Computed values

10H-ZnS [P6₃mc] by HSE06 => theoretical band gap 3.4 eV; vs expt.: ZnS (phase not stated): band gap = 3.68 eV (300 K, direct)
HgZn15Si8O40 [P1] by HSE06 => theoretical band gap 3.9 eV
GaGeO3 [P21/c] by HSE06 => theoretical band gap 3.8 eV
Zn2GaO2N [P63mc] by HSE06 => theoretical band gap 2.5 eV
2H-WSe₂ [P6₃/mmc] by G0W0 with spin-orbit coupling => theoretical band gap 1.4 eV; vs expt.: band gap = 1.2 eV (2H)
stannite-type Cu₂CdSiTe₄ by r2SCAN => theoretical band gap 0.8 eV
tetragonal CaLa₂Te₄ [I4̄2d] by r²SCAN+rVV10 => theoretical band gap 1.5 eV
tetragonal CuGa₃As₂Te₂ [P4̄m2] by r²SCANh => theoretical band gap 0.9 eV